Relaxed structures from a DFT study of interstitial Co in ZrSiO4 (I41/amd)

They can include metastable forms and reference structures, such as a clean host or a free molecule. Learned potentials proposed many of the starting structures, and made any amorphous part.

A periodic cell (CoO64Si16Zr16, charge +3), relaxed in r2SCAN with forces of up to 0.41 eV/Å left:
97
Lattice="6.6226 -6.6226 5.988 6.6226 6.6226 5.988 -6.6226 -6.6226 5.988" pbc="T T T"
Co 1.646 0.139 1.492
O -1.205 -1.72 2.644
O 1.26 -1.406 2.629
Si 0 -1.597 3.727
Zr 3.398 1.668 3.768
O 3.354 -0.456 4.147
O 3.316 -2.897 4.182
O 0.093 -2.851 4.746
O -0.033 -0.392 4.807
Zr 0.017 -4.962 5.205
Si 3.314 -1.656 5.25
O -2.132 -4.9 5.556
O 2.071 1.636 5.57
O 2.074 -4.984 5.675
O 4.494 -4.998 5.656
O 4.528 1.673 5.653
O -4.659 -5.202 6.095
O 4.53 -1.662 6.317
O 2.087 -1.649 6.307
Si -3.174 -4.914 6.749
Zr -0.002 -1.661 6.733
Zr 6.611 -1.652 6.741
Si 3.271 1.651 6.683
Zr 6.446 4.822 6.651
Si 3.286 -4.972 6.753
O -0.05 -6.187 7.134
O -0.016 -3.756 7.13
O 6.457 -3.758 7.117
O 6.62 0.422 7.142
O 6.69 2.853 7.149
O 6.427 -6.246 7.187
O -3.135 -6.247 7.773
O 3.343 -6.188 7.827
O -3.162 -3.759 7.844
O 3.31 -3.757 7.832
O 3.281 0.438 7.764
O 3.264 2.87 7.761
Zr 3.286 -8.273 8.241
Si 0.008 -4.972 8.208
Si 6.468 -4.913 8.212
Zr 3.294 -1.664 8.228
Si 6.647 1.626 8.216
Zr -3.153 -8.425 8.309
O 1.237 -8.256 8.647
O -1.237 -1.662 8.644
O 7.82 -1.698 8.642
O -1.169 -8.325 8.669
O 5.375 -1.683 8.675
O 1.207 -1.649 8.653
O 7.953 -5.201 8.866
O -1.2 -4.998 9.304
O 1.222 -4.984 9.285
O 7.843 1.615 9.309
O 5.411 1.666 9.254
O 5.427 -4.901 9.404
Zr 3.362 1.656 9.601
Si 0.052 -8.296 9.743
Si -0.02 -1.656 9.711
Si 6.608 -1.68 9.729
Zr 9.909 1.607 9.744
Zr 3.279 -4.962 9.758
O 9.87 -2.898 10.146
O 9.907 -0.458 10.145
O 3.249 -9.538 10.154
O 3.328 -7.075 10.152
O 3.198 -2.85 10.213
O 3.327 -0.391 10.154
O 0.044 -9.521 10.802
O 0.007 -7.079 10.805
O -0.024 -2.896 10.779
O 6.669 -2.916 10.795
O -0.059 -0.456 10.814
O 6.588 -0.454 10.798
Zr -0.103 -11.577 11.193
Si 3.308 -8.302 11.22
Zr 0.01 -5.014 11.201
Si 9.862 -1.674 11.207
Si 3.293 -1.597 11.233
Zr 6.55 -4.968 11.351
O 2.073 -5.008 11.643
O 4.505 -4.955 11.695
O 2.096 -8.322 12.307
O 4.542 -8.307 12.274
O 4.498 -1.721 12.315
O 11.084 -1.703 12.28
O 8.678 -1.636 12.303
O 2.033 -1.404 12.332
Si 3.27 -4.997 12.735
Zr 6.628 -1.651 12.71
O 6.638 -6.184 13.186
O 6.653 -3.752 13.189
O 3.297 -6.203 13.807
O 3.227 -3.77 13.801
Zr 3.307 -8.273 14.206
Si 6.645 -4.972 14.267
O 5.389 -4.951 15.297
O 7.845 -4.986 15.379

A periodic cell (CoO64Si16Zr16, charge +3, atomic moments summing to 2 μB), relaxed in r2SCAN with forces of up to 0.41 eV/Å left:
97
Lattice="6.6226 -6.6226 5.988 6.6226 6.6226 5.988 -6.6226 -6.6226 5.988" pbc="T T T"
Co 1.653 0.217 1.502
O 1.247 -1.459 2.634
O -1.208 -1.717 2.657
Si 0.001 -1.608 3.738
Zr 3.405 1.688 3.791
O 3.344 -0.445 4.145
O 3.323 -2.886 4.19
O 0.08 -2.851 4.772
O -0.021 -0.389 4.806
Zr 0.032 -4.96 5.215
Si 3.316 -1.642 5.255
O -2.098 -4.888 5.566
O 2.08 1.645 5.589
O 2.085 -4.975 5.683
O 4.506 -4.988 5.668
O 4.534 1.679 5.666
O -4.621 -5.155 6.044
O 2.09 -1.641 6.314
O 4.535 -1.646 6.321
Si -3.147 -4.881 6.744
Zr 0.004 -1.653 6.746
Zr 6.617 -1.638 6.748
Si 3.279 1.658 6.7
Zr 6.467 4.823 6.672
Si 3.296 -4.965 6.762
O -0.039 -6.18 7.147
O -0.008 -3.747 7.146
O 6.476 -3.74 7.13
O 6.439 -6.215 7.209
O 6.629 0.428 7.151
O 6.687 2.854 7.157
O -3.132 -6.214 7.772
O 3.347 -6.181 7.835
O 3.315 -3.748 7.836
O 3.289 0.445 7.78
O 3.272 2.876 7.778
O -3.168 -3.74 7.853
Si 0.012 -4.964 8.22
Si 6.454 -4.882 8.236
Zr 3.302 -1.655 8.236
Si 6.65 1.63 8.227
Zr -3.16 -8.422 8.305
Zr 3.291 -8.269 8.251
O -1.171 -8.309 8.677
O 1.238 -8.25 8.656
O 5.385 -1.671 8.682
O 7.83 -1.685 8.652
O -1.227 -1.646 8.662
O 1.216 -1.64 8.668
O 7.931 -5.158 8.934
O -1.199 -4.988 9.313
O 1.223 -4.976 9.299
O 7.85 1.628 9.316
O 5.415 1.668 9.264
O 5.407 -4.889 9.416
Zr 3.363 1.659 9.62
Si 0.051 -8.283 9.749
Si 6.617 -1.671 9.738
Si -0.009 -1.643 9.729
Zr 3.277 -4.958 9.769
Zr 9.916 1.618 9.753
O 3.257 -9.532 10.17
O 3.329 -7.069 10.162
O 9.884 -2.884 10.16
O 3.226 -2.85 10.209
O 3.329 -0.389 10.175
O 9.917 -0.444 10.158
O 0.044 -9.507 10.809
O 0.012 -7.066 10.812
O -0.016 -2.887 10.792
O 6.674 -2.911 10.8
O -0.036 -0.443 10.836
O 6.601 -0.447 10.809
Zr -0.096 -11.558 11.192
Si 3.313 -8.293 11.232
Zr 0.014 -5.002 11.214
Si 9.879 -1.661 11.222
Si 3.305 -1.608 11.244
Zr 6.563 -4.965 11.351
O 2.079 -4.994 11.655
O 4.514 -4.953 11.705
O 2.099 -8.308 12.317
O 4.546 -8.294 12.288
O 4.515 -1.715 12.324
O 11.1 -1.687 12.294
O 8.691 -1.628 12.314
O 2.059 -1.455 12.347
Si 3.28 -4.991 12.743
Zr 6.638 -1.646 12.72
O 6.641 -6.177 13.189
O 6.657 -3.746 13.192
O 3.3 -6.195 13.818
O 3.242 -3.768 13.814
Zr 3.314 -8.257 14.22
Si 6.649 -4.965 14.27
O 5.396 -4.944 15.305
O 7.849 -4.978 15.38

A periodic cell (CoO64Si16Zr16, charge +1, atomic moments summing to 2 μB), relaxed in r2SCAN with forces of up to 0.13 eV/Å left:
97
Lattice="6.6226 -6.6226 5.988 6.6226 6.6226 5.988 -6.6226 -6.6226 5.988" pbc="T T T"
Co 1.655 0.067 1.515
O -1.227 -1.695 2.682
O 1.225 -1.615 2.683
Si -0.013 -1.646 3.757
Zr 3.354 1.684 3.77
O 3.326 -2.868 4.191
O 3.326 -0.429 4.162
O 0.032 -2.866 4.819
O -0.026 -0.416 4.814
Zr 0.023 -4.955 5.238
Si 3.313 -1.636 5.255
O -2.065 -4.868 5.614
O 2.092 1.658 5.644
O 2.09 -4.964 5.679
O 4.514 -4.94 5.658
O 4.528 1.672 5.678
O -4.538 -5.039 5.801
O 2.089 -1.634 6.319
O 4.534 -1.633 6.323
Si -3.204 -4.888 6.739
Zr 6.623 -1.631 6.747
Si 3.297 1.665 6.74
Zr 6.535 4.903 6.713
Si 3.308 -4.954 6.752
Zr 0 -1.644 6.75
O -0.015 -6.172 7.169
O 6.367 -6.153 7.2
O 0.002 -3.733 7.173
O 6.579 -3.716 7.157
O 6.627 0.441 7.166
O 6.634 2.865 7.162
O -3.057 -6.154 7.792
O 3.327 -6.172 7.824
O -3.267 -3.716 7.838
O 3.31 -3.734 7.822
O 3.298 0.448 7.816
O 3.289 2.883 7.813
Si 0.004 -4.954 8.242
Zr 3.309 -1.647 8.241
Si 6.628 1.652 8.241
Zr -3.223 -8.344 8.278
Zr 3.303 -8.266 8.251
Si 6.514 -4.888 8.254
O -1.18 -8.291 8.675
O 1.239 -8.253 8.669
O 5.398 -1.654 8.677
O -1.222 -1.634 8.671
O 1.22 -1.633 8.675
O 7.838 -1.643 8.665
O 7.848 -5.041 9.193
O 1.223 -4.964 9.314
O -1.203 -4.941 9.334
O 5.402 1.661 9.295
O 7.844 1.658 9.316
O 5.377 -4.869 9.38
Si 0.033 -8.269 9.748
Si -0.002 -1.636 9.74
Si 6.623 -1.649 9.743
Zr 3.322 1.666 9.717
Zr 9.928 1.655 9.747
Zr 3.291 -4.955 9.758
O 3.275 -9.5 10.175
O 3.325 -7.051 10.168
O 3.277 -2.863 10.173
O 9.904 -2.867 10.166
O 3.336 -0.415 10.18
O 9.926 -0.426 10.169
O 0.026 -9.49 10.814
O 0.007 -7.048 10.813
O -0.013 -2.869 10.803
O 6.66 -2.879 10.806
O -0.013 -0.428 10.832
O 6.61 -0.429 10.815
Zr -0.042 -11.561 11.222
Si 3.312 -8.271 11.24
Zr 0.005 -4.966 11.232
Si 3.324 -1.646 11.237
Si 9.9 -1.647 11.234
Zr 6.608 -4.961 11.266
O 2.089 -4.963 11.668
O 4.531 -4.958 11.688
O 2.094 -8.267 12.316
O 4.537 -8.277 12.305
O 4.54 -1.696 12.309
O 11.114 -1.67 12.306
O 2.086 -1.614 12.313
O 8.696 -1.63 12.314
Si 3.306 -4.97 12.742
Zr 6.631 -1.644 12.733
O 6.636 -6.174 13.167
O 6.646 -3.74 13.169
O 3.306 -6.183 13.815
O 3.298 -3.758 13.821
Zr 3.312 -8.252 14.231
Si 6.636 -4.958 14.243
O 5.404 -4.951 15.305
O 7.842 -4.963 15.338

A periodic cell (CoO64Si16Zr16, charge -1), relaxed in r2SCAN with forces of up to 0.15 eV/Å left:
97
Lattice="6.6226 -6.6226 5.988 6.6226 6.6226 5.988 -6.6226 -6.6226 5.988" pbc="T T T"
Co 1.621 0.146 1.483
O -1.217 -1.658 2.645
O 1.214 -1.715 2.662
Si -0.016 -1.666 3.733
Zr 3.298 1.64 3.751
O 3.313 -2.901 4.179
O 3.289 -0.463 4.186
O -0.032 -2.884 4.81
O 0.028 -0.439 4.79
Zr -0.077 -4.976 5.257
Si 3.304 -1.681 5.251
O -4.522 -4.551 5.436
O 4.496 -4.963 5.633
O -2.193 -5.04 5.683
O 2.054 -4.974 5.673
O 2.086 1.604 5.713
O 4.53 1.628 5.658
O 2.082 -1.69 6.316
O 4.524 -1.671 6.319
Si -3.531 -4.982 6.701
Si 3.296 -4.97 6.721
Zr -0.011 -1.661 6.719
Zr 6.617 -1.708 6.738
Si 3.323 1.626 6.743
Zr 6.574 4.902 6.694
O 6.406 -6.218 7.083
O 6.588 2.823 7.148
O -0.009 -6.196 7.169
O -0.035 -3.759 7.158
O 6.627 -3.767 7.158
O 6.622 0.394 7.172
O 3.304 -6.194 7.791
O -3.339 -3.77 7.81
O 3.323 -3.756 7.802
O 3.34 0.41 7.813
O 3.324 2.864 7.793
O -3.16 -6.218 7.872
Zr 3.32 -8.278 8.22
Si -0.003 -4.973 8.239
Zr 3.306 -1.661 8.238
Si 6.615 1.619 8.237
Zr -3.279 -8.347 8.265
Si 6.808 -4.987 8.257
O -1.231 -1.673 8.643
O 1.21 -1.697 8.639
O -1.199 -8.288 8.659
O 1.233 -8.305 8.668
O 5.391 -1.657 8.665
O 7.829 -1.683 8.676
O -1.205 -4.973 9.325
O 1.239 -4.973 9.288
O 5.482 -5.028 9.282
O 5.399 1.639 9.316
O 7.834 1.65 9.302
O 7.823 -4.588 9.521
Si 0.011 -8.299 9.735
Zr 3.372 -4.973 9.703
Si -0.009 -1.686 9.707
Si 6.602 -1.653 9.743
Zr 9.915 1.624 9.73
Zr 3.298 1.69 9.719
O 3.414 -9.441 10.081
O 3.333 -2.881 10.147
O 9.904 -0.456 10.147
O 3.302 -7.036 10.153
O 9.964 -2.888 10.153
O 3.254 -0.44 10.173
O -0.054 -9.514 10.796
O 0.013 -7.079 10.802
O -0.019 -2.907 10.779
O 0.013 -0.469 10.772
O 6.619 -0.416 10.797
O 6.519 -2.823 10.865
Zr 0.005 -11.611 11.224
Si 3.317 -8.275 11.205
Zr 0.004 -5.001 11.22
Zr 6.618 -4.937 11.234
Si 3.312 -1.668 11.229
Si 9.906 -1.673 11.217
O 2.085 -4.97 11.646
O 4.519 -4.982 11.635
O 2.086 -8.305 12.268
O 4.525 -8.282 12.287
O 2.089 -1.741 12.304
O 4.518 -1.651 12.312
O 8.685 -1.678 12.285
O 11.117 -1.669 12.287
Si 3.305 -5.003 12.714
Zr 6.603 -1.658 12.73
O 6.581 -6.214 13.137
O 6.594 -3.76 13.161
O 3.293 -6.229 13.777
O 3.337 -3.799 13.803
Zr 3.299 -8.327 14.206
Si 6.597 -4.999 14.211
O 7.835 -5.025 15.239
O 5.39 -5.003 15.295

A periodic cell (CoO64Si16Zr16, charge -3), relaxed in r2SCAN with forces of up to 0.18 eV/Å left:
97
Lattice="6.6226 -6.6226 5.988 6.6226 6.6226 5.988 -6.6226 -6.6226 5.988" pbc="T T T"
Co 1.584 -0.204 2.519
O 1.308 -2.103 2.611
O -1.207 -1.658 2.691
Si 0.105 -1.396 3.69
Zr 3.126 1.628 3.72
O 3.363 -2.898 4.166
O 3.379 -0.456 4.173
O 0.063 -2.733 4.794
O -0.187 -0.374 4.989
Zr -0.021 -4.832 5.206
Si 3.348 -1.675 5.23
O -4.544 -5.046 5.637
O 4.428 -4.871 5.579
O 2.037 -4.966 5.66
O -2.111 -4.944 5.659
O 2.061 1.581 5.717
O 4.505 1.622 5.654
O 4.555 -1.694 6.321
O 2.122 -1.644 6.296
Si -3.347 -5.016 6.725
Si 3.279 -4.968 6.71
Zr -0.009 -1.6 6.707
Si 3.313 1.627 6.737
Zr 6.645 -1.731 6.767
Zr 6.676 5.075 6.784
O 6.146 -6.094 6.946
O -0.017 -3.713 7.146
O 6.545 2.85 7.089
O -0.027 -6.143 7.151
O 6.725 -3.796 7.178
O 6.608 0.413 7.182
O -3.224 -6.28 7.75
O 3.288 -6.196 7.773
O -3.371 -3.799 7.796
O 3.302 -3.758 7.788
O 3.341 0.421 7.826
O 3.302 2.859 7.797
Zr -3.24 -8.411 8.182
Zr 3.387 -8.292 8.226
Si -0.027 -4.932 8.233
Zr 3.326 -1.675 8.215
Si 6.601 1.679 8.2
Si 6.82 -5.139 8.293
O 1.25 -1.667 8.642
O -1.144 -8.283 8.655
O 1.281 -8.254 8.675
O 5.418 -1.652 8.655
O -1.21 -1.649 8.656
O 7.852 -1.615 8.698
O 1.222 -4.958 9.273
O 5.425 -5.016 9.299
O -1.249 -4.936 9.293
O 5.392 1.714 9.298
O 7.831 1.694 9.268
O 7.706 -4.293 9.575
Si 0.056 -8.266 9.742
Zr 3.379 -4.993 9.697
Si 0.026 -1.663 9.714
Zr 3.291 1.643 9.733
Zr 9.914 1.645 9.71
Si 6.615 -1.593 9.757
O 3.373 -2.897 10.106
O 9.965 -2.863 10.145
O 3.356 -0.458 10.144
O 3.308 -9.52 10.157
O 3.339 -7.079 10.168
O 9.951 -0.43 10.168
O 0.061 -0.426 10.748
O 0.021 -9.49 10.808
O 0.021 -7.055 10.812
O 0.011 -2.886 10.759
O 6.635 -0.322 10.771
O 6.458 -2.709 10.921
Si 3.319 -8.306 11.23
Zr -0.044 -4.947 11.204
Zr 6.597 -4.858 11.231
Si 3.35 -1.695 11.196
Si 9.951 -1.663 11.227
Zr -0.07 -11.595 11.271
O 2.073 -5.009 11.635
O 4.505 -4.971 11.638
O 2.115 -1.767 12.212
O 4.504 -8.357 12.333
O 2.092 -8.3 12.295
O 4.548 -1.669 12.288
O 8.714 -1.662 12.278
O 11.152 -1.681 12.304
Si 3.289 -5.045 12.698
Zr 6.633 -1.585 12.737
O 6.619 -6.171 13.22
O 6.621 -3.711 13.169
O 3.298 -6.262 13.77
O 3.356 -3.857 13.786
Zr 3.317 -8.33 14.234
Si 6.624 -4.934 14.24
O 5.396 -4.947 15.3
O 7.859 -4.924 15.282

A periodic cell (CoO64Si16Zr16, charge -2, atomic moments summing to 1 μB), relaxed in r2SCAN with forces of up to 0.18 eV/Å left:
97
Lattice="6.6226 -6.6226 5.988 6.6226 6.6226 5.988 -6.6226 -6.6226 5.988" pbc="T T T"
O 1.323 -2.053 2.689
O -1.227 -1.706 2.696
Co 1.468 -0.094 2.669
Si 0.05 -1.481 3.718
Zr 3.318 1.694 3.784
O 3.355 -2.86 4.14
O 3.353 -0.426 4.18
O 0.026 -2.785 4.814
O -0.198 -0.426 4.985
Zr -0.027 -4.88 5.212
Si 3.339 -1.662 5.229
O 4.399 -4.769 5.543
O -4.564 -5.012 5.66
O -2.122 -4.958 5.672
O 2.026 -4.968 5.661
O 2.096 1.643 5.708
O 4.533 1.657 5.671
O 4.548 -1.676 6.315
O 2.11 -1.646 6.289
Si -3.356 -4.968 6.736
Si 3.277 -4.945 6.701
Zr -0.011 -1.632 6.732
Zr 6.64 -1.727 6.753
Si 3.326 1.653 6.753
Zr 6.684 5.124 6.838
O 5.915 -6.084 6.86
O 6.59 2.867 7.116
O -0.022 -6.17 7.152
O 6.694 -3.837 7.176
O -0.013 -3.735 7.154
O 6.615 0.416 7.179
O -3.296 -6.195 7.815
O 3.289 -6.178 7.764
O -3.338 -3.756 7.814
O 3.296 -3.745 7.793
O 3.339 0.43 7.817
O 3.311 2.87 7.821
Zr -3.261 -8.36 8.181
Zr 3.368 -8.28 8.225
Si 6.604 -5.238 8.15
Si 0.005 -4.956 8.229
Zr 3.322 -1.663 8.216
Si 6.604 1.676 8.209
O -1.169 -8.271 8.647
O 1.249 -1.664 8.636
O 1.26 -8.26 8.665
O 5.42 -1.673 8.654
O -1.201 -1.64 8.67
O 7.859 -1.648 8.671
O 1.24 -4.976 9.277
O 5.41 -4.98 9.297
O -1.209 -4.945 9.303
O 5.39 1.689 9.302
O 7.826 1.675 9.286
O 7.852 -4.815 9.422
Si 0.035 -8.257 9.734
Zr 3.355 -4.98 9.702
Si 0.041 -1.661 9.728
Si 6.634 -1.632 9.735
Zr 3.289 1.654 9.74
Zr 9.902 1.677 9.703
O 3.348 -2.885 10.122
O 3.341 -0.447 10.143
O 3.299 -9.512 10.17
O 3.342 -7.069 10.162
O 9.96 -2.843 10.153
O 9.961 -0.41 10.172
O 0.006 -9.482 10.803
O 0.014 -7.045 10.808
O 0.04 -2.896 10.756
O 6.623 -2.829 10.825
O 0.094 -0.424 10.761
O 6.624 -0.39 10.781
Zr -0.094 -11.584 11.213
Si 3.314 -8.291 11.233
Zr 0.012 -4.933 11.233
Zr 6.625 -4.938 11.224
Si 3.345 -1.676 11.203
Si 9.965 -1.637 11.237
O 2.103 -4.993 11.635
O 4.537 -4.964 11.639
O 2.085 -8.281 12.295
O 4.501 -8.335 12.339
O 2.137 -1.712 12.263
O 4.573 -1.67 12.265
O 11.162 -1.697 12.31
O 8.724 -1.645 12.286
Si 3.32 -5.011 12.701
Zr 6.652 -1.624 12.721
O 6.622 -3.722 13.147
O 6.647 -6.17 13.186
O 3.308 -6.226 13.774
O 3.358 -3.81 13.778
Zr 3.328 -8.29 14.229
Si 6.631 -4.94 14.222
O 5.397 -4.957 15.276
O 7.853 -4.922 15.279

A periodic cell (CoO64Si16Zr16, atomic moments summing to 1.1 μB), relaxed in r2SCAN with forces of up to 0.15 eV/Å left:
97
Lattice="6.6226 -6.6226 5.988 6.6226 6.6226 5.988 -6.6226 -6.6226 5.988" pbc="T T T"
O 1.204 -1.609 2.646
O -1.248 -1.719 2.678
Si -0.022 -1.654 3.733
Zr 3.321 1.679 3.795
O 3.286 -2.874 4.157
O 3.293 -0.438 4.154
O 0.027 -2.878 4.798
O -0.001 -0.435 4.802
Zr 0.012 -4.967 5.23
Si 3.301 -1.653 5.234
O -2.077 -4.926 5.643
O 4.484 -4.926 5.614
O -4.525 -5.013 5.695
O 2.075 -4.975 5.667
O 2.106 1.636 5.704
O 4.541 1.643 5.672
O 2.089 -1.657 6.311
O 4.527 -1.665 6.297
Si 3.304 -4.973 6.727
Si -3.262 -4.903 6.732
Zr -0.004 -1.654 6.724
Zr 6.617 -1.702 6.74
Zr 6.522 4.891 6.677
Si 3.33 1.639 6.755
O 6.237 -6.213 7.09
O 6.623 2.824 7.144
O -0.012 -6.189 7.156
O 6.627 -3.776 7.15
O 0.001 -3.75 7.158
O 6.63 0.395 7.163
Co -5.137 -6.519 7.3
O -3.24 -6.165 7.796
O 3.312 -6.199 7.79
O 3.324 -3.76 7.804
O -3.285 -3.724 7.821
O 3.337 0.418 7.823
O 3.316 2.859 7.823
Zr -3.282 -8.34 8.246
Zr 3.295 -8.291 8.233
Si 0.009 -4.971 8.232
Si 6.729 -5.008 8.242
Zr 3.305 -1.673 8.225
Si 6.621 1.619 8.226
O -1.231 -1.666 8.631
O -1.219 -8.288 8.669
O 1.216 -8.289 8.659
O 1.22 -1.683 8.652
O 5.394 -1.67 8.653
O 7.833 -1.68 8.676
O -1.214 -4.984 9.302
O 1.238 -4.985 9.293
O 5.458 -5.001 9.31
O 5.402 1.637 9.298
O 7.843 1.644 9.296
O 7.842 -4.738 9.463
Si 0.004 -8.297 9.736
Zr 3.362 -4.987 9.711
Si -0.014 -1.682 9.702
Si 6.603 -1.66 9.737
Zr 3.31 1.641 9.721
Zr 9.922 1.648 9.721
O 3.307 -7.074 10.145
O 3.328 -2.896 10.144
O 3.271 -9.519 10.166
O 9.934 -2.869 10.155
O 3.305 -0.452 10.169
O 9.91 -0.434 10.154
O -0.005 -9.522 10.797
O 0.004 -7.08 10.805
O -0.037 -2.91 10.767
O 6.553 -2.843 10.847
O -0.031 -0.463 10.766
O 6.605 -0.423 10.791
Zr -0.062 -11.608 11.222
Si 3.3 -8.289 11.223
Zr 0.019 -5.001 11.213
Zr 6.629 -4.947 11.24
Si 3.316 -1.687 11.22
Si 9.885 -1.656 11.221
O 2.097 -4.98 11.642
O 4.532 -4.978 11.644
O 2.088 -8.287 12.305
O 4.53 -8.288 12.279
O 2.083 -1.729 12.286
O 4.513 -1.656 12.315
O 8.669 -1.658 12.29
O 11.083 -1.692 12.3
Si 3.314 -4.985 12.711
Zr 6.604 -1.655 12.729
O 6.628 -6.201 13.156
O 6.621 -3.75 13.168
O 3.308 -6.199 13.787
O 3.32 -3.773 13.794
Zr 3.303 -8.27 14.22
Si 6.628 -4.982 14.225
O 5.396 -4.978 15.285
O 7.842 -4.992 15.304

A periodic cell (CoO64Si16Zr16, charge +2, atomic moments summing to 1 μB), relaxed in r2SCAN with forces of up to 0.27 eV/Å left:
97
Lattice="6.6226 -6.6226 5.988 6.6226 6.6226 5.988 -6.6226 -6.6226 5.988" pbc="T T T"
Co 1.646 0.18 1.492
O 1.228 -1.53 2.646
O -1.224 -1.726 2.659
Si -0.01 -1.64 3.735
Zr 3.364 1.672 3.768
O 3.328 -0.451 4.137
O 3.312 -2.892 4.173
O 0.052 -2.873 4.783
O -0.034 -0.418 4.801
Zr 0.02 -4.971 5.214
Si 3.306 -1.654 5.238
O -2.092 -4.898 5.576
O 2.078 1.636 5.605
O 2.082 -4.985 5.668
O 4.506 -4.988 5.652
O 4.524 1.663 5.66
O -4.6 -5.104 5.919
O 2.083 -1.651 6.303
O 4.525 -1.654 6.306
Si 3.296 -4.977 6.744
Si -3.19 -4.894 6.724
Zr -0.006 -1.665 6.735
Zr 6.611 -1.65 6.732
Si 3.282 1.647 6.708
Zr 6.5 4.848 6.686
O -0.038 -6.192 7.142
O -0.012 -3.756 7.147
O 6.499 -3.745 7.126
O 6.618 0.42 7.144
O 6.659 2.846 7.149
O 6.424 -6.212 7.203
O -3.131 -6.212 7.758
O 3.331 -6.193 7.818
O 3.305 -3.757 7.814
O -3.204 -3.746 7.835
O 3.287 0.432 7.786
O 3.272 2.864 7.785
Zr 3.29 -8.283 8.24
Si -0.003 -4.976 8.217
Si 6.483 -4.894 8.237
Zr 3.299 -1.668 8.225
Si 6.631 1.626 8.222
Zr -3.206 -8.399 8.272
O 1.227 -8.266 8.647
O 7.827 -1.682 8.644
O -1.19 -8.317 8.66
O -1.23 -1.654 8.656
O 1.211 -1.65 8.659
O 5.384 -1.677 8.664
O 7.892 -5.103 9.044
O -1.213 -4.988 9.308
O 1.213 -4.986 9.292
O 7.839 1.624 9.303
O 5.399 1.651 9.266
O 5.386 -4.898 9.386
Si 0.029 -8.291 9.732
Zr 3.276 -4.971 9.748
Si -0.012 -1.654 9.724
Si 6.613 -1.677 9.726
Zr 3.335 1.644 9.657
Zr 9.916 1.62 9.738
O 3.255 -9.534 10.162
O 3.319 -7.077 10.152
O 3.241 -2.872 10.177
O 9.889 -2.89 10.153
O 9.916 -0.451 10.151
O 3.328 -0.418 10.16
O 0.026 -9.513 10.795
O 0 -7.073 10.798
O -0.019 -2.893 10.788
O 6.662 -2.912 10.787
O -0.033 -0.451 10.825
O 6.598 -0.455 10.797
Zr -0.07 -11.573 11.193
Si 3.304 -8.299 11.224
Zr 0.002 -5.001 11.207
Si 9.887 -1.669 11.217
Si 3.303 -1.64 11.226
Zr 6.578 -4.98 11.295
O 2.077 -4.997 11.646
O 4.516 -4.97 11.683
O 2.089 -8.306 12.305
O 4.533 -8.301 12.284
O 4.518 -1.725 12.301
O 11.106 -1.695 12.29
O 8.689 -1.644 12.302
O 2.064 -1.532 12.315
Si 3.285 -4.997 12.728
Zr 6.626 -1.661 12.711
O 6.63 -6.191 13.163
O 6.646 -3.758 13.164
O 3.298 -6.203 13.804
O 3.257 -3.776 13.801
Zr 3.308 -8.27 14.214
Si 6.634 -4.976 14.24
O 5.393 -4.96 15.29
O 7.838 -4.986 15.343

A periodic cell (CoO64Si16Zr16, charge +2, atomic moments summing to 2.9 μB), relaxed in r2SCAN with forces of up to 0.40 eV/Å left:
97
Lattice="6.6226 -6.6226 5.988 6.6226 6.6226 5.988 -6.6226 -6.6226 5.988" pbc="T T T"
Co 1.647 0.113 1.493
O 1.219 -1.549 2.635
O -1.231 -1.73 2.656
Si -0.017 -1.646 3.732
Zr 3.369 1.675 3.766
O 3.32 -0.454 4.13
O 3.315 -2.891 4.173
O 0.048 -2.874 4.782
O -0.034 -0.42 4.792
Zr 0.019 -4.97 5.214
Si 3.304 -1.652 5.238
O 4.499 -4.974 5.644
O -2.084 -4.888 5.574
O 2.08 1.636 5.604
O 2.079 -4.984 5.667
O 4.524 1.66 5.661
O -4.586 -5.099 5.908
O 2.081 -1.651 6.301
O 4.525 -1.648 6.304
Si 3.295 -4.974 6.742
Si -3.179 -4.895 6.728
Zr -0.006 -1.663 6.734
Zr 6.613 -1.648 6.733
Si 3.281 1.646 6.71
Zr 6.47 4.834 6.678
O -0.035 -6.192 7.147
O -0.012 -3.754 7.149
O 6.508 -3.737 7.13
O 6.619 0.42 7.144
O 6.648 2.843 7.147
O 6.369 -6.195 7.192
O -3.075 -6.195 7.769
O 3.328 -6.193 7.814
O 3.306 -3.755 7.813
O -3.213 -3.738 7.832
O 3.284 0.432 7.789
O 3.271 2.864 7.787
Zr 3.285 -8.284 8.24
Si -0.001 -4.974 8.219
Si 6.472 -4.896 8.233
Zr 3.299 -1.666 8.225
Si 6.627 1.624 8.223
Zr -3.176 -8.413 8.281
O 1.232 -8.266 8.65
O 7.827 -1.676 8.644
O -1.179 -8.322 8.664
O 1.212 -1.651 8.66
O 5.384 -1.674 8.665
O -1.23 -1.649 8.658
O 7.88 -5.099 9.055
O -1.206 -4.974 9.317
O 1.216 -4.985 9.293
O 5.396 1.647 9.267
O 7.838 1.63 9.301
O 5.379 -4.888 9.387
Si 0.039 -8.291 9.737
Zr 3.276 -4.97 9.748
Si -0.01 -1.652 9.724
Si 6.613 -1.674 9.725
Zr 3.328 1.646 9.668
Zr 9.915 1.62 9.738
O 9.885 -2.889 10.149
O 3.256 -9.53 10.162
O 3.319 -7.075 10.151
O 3.244 -2.872 10.178
O 3.328 -0.42 10.168
O 9.913 -0.45 10.152
O 0.03 -9.513 10.799
O 0.003 -7.071 10.797
O -0.022 -2.892 10.788
O 6.661 -2.908 10.788
O -0.026 -0.453 10.832
O 6.598 -0.453 10.799
Zr -0.074 -11.57 11.195
Si 3.304 -8.296 11.224
Zr 0.003 -5.001 11.208
Si 9.877 -1.669 11.212
Si 3.309 -1.646 11.229
Zr 6.585 -4.979 11.284
O 2.079 -4.992 11.649
O 4.52 -4.974 11.682
O 2.09 -8.299 12.305
O 4.534 -8.298 12.284
O 4.525 -1.729 12.304
O 11.094 -1.701 12.286
O 8.685 -1.645 12.3
O 2.074 -1.549 12.326
Si 3.29 -4.999 12.727
Zr 6.63 -1.661 12.711
O 6.633 -6.191 13.16
O 6.646 -3.758 13.163
O 3.296 -6.203 13.804
O 3.268 -3.779 13.803
Zr 3.306 -8.269 14.213
Si 6.634 -4.977 14.239
O 5.393 -4.963 15.289
O 7.836 -4.987 15.344
